Computed values

trigonal PbAc2I2 (P-3m1) / vdW-DF-cx / atomic volume 43.4 Å^3/atom
Pt7Rh2Te8 (R-3m) / r2SCAN+rVV10 / atomic volume 22.2 Å^3/atom
hexagonal Ti2WAl2C4 (P6_3/mmc) / r2SCAN / atomic volume 10.8 Å^3/atom
trigonal LiPO3 (P3_1) / r2SCAN+rVV10 / atomic volume 12.5 Å^3/atom [lab value: LiPO3 (P21/c): volume = 11.91 Å³/atom (diffraction)]
La2RhPt (Pm-3m) / r2SCAN / atomic volume 23.6 Å^3/atom
rhombohedral Pr3Pt2 (R-3) / r2SCAN / atomic volume 27.1 Å^3/atom
tetragonal Th2Mo (I4/mcm) / r2SCAN+rVV10 / atomic volume 26.2 Å^3/atom
monoclinic BiCdO2Cl (C2/m) / r2SCAN+rVV10 / atomic volume 19.9 Å^3/atom [lab value: BiCdO2Cl (P21/m): volume = 18.65 Å³/atom (293 K, diffraction)]